Calculated properties

Task: estimate the r²SCAN result for monoclinic HoAgGa (C2/m, monoclinic) (remark: 4f moments left out).
Answer: net magnetic moment μ 0.00 μB per atom

Task: estimate the r²SCAN result for C36 MgNi₂ (P6₃/mmc, hexagonal).
Answer: volume 12.8 A^3/atom
Experimentally, MgNi2 (P63/mmc) has a volume of 13.29 Å³/atom (diffraction).

Q: What does DD-r2SCANH give for AlSiCN (Pmn21)?
A: The theoretical VBM–CBM gap is 4.63 eV.

Q: What does r²SCAN give for the (100) surface plane of tetragonal Fe₃Co₄Si (I4/mmm, tetragonal)?
A: The surface energy per unit area is 2.48 J/m2.

Task: estimate the HSE06 result for rhombohedral SnSe (tin(II) selenide) (R3m, rhombohedral).
Answer: theoretical VBM–CBM gap 0.19 eV
In experiments on SnSe (orthorhombic GeSe-type, Pnma), the band gap is 0.92 eV.

Q: What does Boltzmann equation in r2SCAN, with Lu's mass set to 45 give for monoclinic LuSe₂ (C2/m, monoclinic) (temperature: 300, mass of: Lu, mass: 45.0)?
A: The relative coherence contribution to the lattice thermal conductivity at 300 K (BTE, r2SCAN, one element's mass changed) is 2.44 %, the r2SCAN BTE 4ph share of heat-carrying phonon scattering at T = 300 K with mass substitution on one element is 11.2 %, the mean free path above which phonons carry half of the heat at 300 K (Boltzmann transport equation, r²SCAN, altered mass for one element) is 18.7 nm, the κph,a (300 K, r2SCAN BTE, modified mass for one atomic species) is 2.09 W m-1 K-1, the phonon thermal conductivity along the b axis at T = 300 K from r²SCAN Boltzmann transport calculations with the mass of one atomic species modified is 7.04 W m-1 K-1 and the c-axis lattice thermal conductivity at 300 K from the Boltzmann transport equation in r2SCAN with the atomic mass of one element altered is 6.38 W m-1 K-1.

Task: estimate the r2SCAN, at 300 K with vibrations result for orthorhombic YNi₅B₂ (Immm, orthorhombic).
Answer: equilibrium volume at 300 K (r2SCAN + phonons) 11.15 A^3/atom

Task: estimate the r²SCAN result for orthorhombic Mg₂InSn₃ (Cmmm, orthorhombic).
Answer: current spin polarization (I_maj − I_min)/(I_maj + I_min) 0.00 %, smallest unscreened plasma frequency for any polarisation direction 6.73 eV, ħω_p (largest principal component) 7.79 eV, resistivity–MFP product 10.6 10⁻¹⁶ Ω m², ρ0λ along the optimal transport axis 9.6 10⁻¹⁶ Ω m² and resistivity–mean free path product along the least favorable axis 12.0 10⁻¹⁶ Ω m²

Task: estimate the r²SCAN result for alpha-zinc metaphosphate (temperature: 60).
Answer: lattice thermal conductivity along the c axis at 60 K (BTE, r2SCAN) 42.06 W m-1 K-1

Q: What does r2SCAN+U give for tetragonal FeVSbO₆ (P4₂nm, tetragonal)?
A: The enthalpy of formation is -1.96 eV atom⁻¹.

Q: What does GGA-PBEsol give for hexagonal IrAl₃ (P6₃/mmc, hexagonal)?
A: The enthalpy of formation is -0.65 eV atom⁻¹.

Task: estimate the HSE06 result for Zn2TeSe (I-42d).
Answer: volume 25.9 A^3/atom